Calculated properties

PET-MAD-S 1.6 (machine-learned potential) gives rhombohedral Au1 Rh2 Y4 [#166] a frequency of the lowest Γ-point optical mode (negative values denote imaginary frequencies) of 72.86 cm⁻¹.
TM gives monoclinic Al8 Co3 Pt2 Rh1 [#8] a D(E) averaged from about 0.4 eV below to about 0.4 eV above EF of 0.399 states/eV per atom.
DFT-HSE06 predicts that the (010) surface of orthorhombic F5 In1 Ti1 [#44] (4.5 Å thick layer) has an E_vac − E_CBM of 4.49 eV.
DFT-HSE06 predicts that a neutral Zn-on-Mg antisite (Zn_Mg) (next to 2 Zn) in orthorhombic Mg4 Sr1 Zn1 [#51] (simulation box of 24 atoms) has a D(E) averaged from about 0.4 eV below to about 0.4 eV above EF of 0.431 states/eV per atom.
DFT-HSE06 gives the (100) surface of tetragonal Ba1 Ni1 P2 V1 [#119] (5.8 Å thick layer) a D(E) averaged from about 0.2 eV below to about 0.2 eV above EF of 0.166 states/eV per atom, a spin polarisation near the Fermi level of -8.26 % and a maximum local spin moment of 1.971 μB.
DFT-PBEsol gives Nb2O3 [C2/c] a ΔHf of -2.41 eV/atom.
DFT-HSE06 gives the (101) surface of tetragonal Mo4 Pt1 Ta5 [#123] (6.3 Å thick layer) an electron work function of 3.62 eV.
PBEsol+D3(BJ) predicts that the (010) surface of orthorhombic As1 K1 Li2 [#59] (9.9 Å thick layer) has a valence band maximum below the vacuum level of 3.05 eV.
DFT-PBEsol predicts that the (010) surface of orthorhombic Au6 Bi1 Sn3 [#36] (10.8 Å thick layer) has an average nearest-neighbor distance ⟨dNN⟩ of 2.748 angstrom, a separation of the film's two opposite outermost atomic planes of 9.217 angstrom and a shortest interatomic distance of 2.668 angstrom.
DFT-r2SCAN gives ZrCuGe [Pnma] a D(E) averaged from about 0.4 eV below to about 0.4 eV above EF of 0.411 states/eV per atom.
DFT-HSE06 gives the (100) surface of tetragonal Al1 As5 Ga2 In2 [#119] (8.2 Å thick layer) a computed band gap Eg of 1.59 eV.
DFT-r2SCAN gives LaNiSb [P63/mmc] a lattice parameter a of 4.397 angstrom and a unit cell dimension c of 8.536 angstrom. In experiments on it, a = 4.406, c = 8.396 Å (X-ray powder diffraction).
DFT-PBEsol gives Sr2GeO4 [P21/m] an average volume per atom of 15.6 A^3/atom.
DFT-r2SCAN predicts that a neutral Tl-on-Zr antisite (Tl_Zr) in orthorhombic Cd1 F7 Tl1 Zr1 [#63] (simulation box of 40 atoms) has a mean radial shift ⟨Δr⟩ of the defect's first neighbours (negative if inward) of 0.142 angstrom and a max. displacement of host atoms of 0.382 angstrom.
optB88-vdW predicts that MgTiNi4 [F-43m] has a D(E) averaged from about 0.4 eV below to about 0.4 eV above EF of 0.837 states/eV per atom.
TM predicts that monoclinic C3 O2 Ti6 [#12] (remark: doubtful: it includes the strain energy of another functional's geometry) has a ΔHf of -1.63 eV/atom.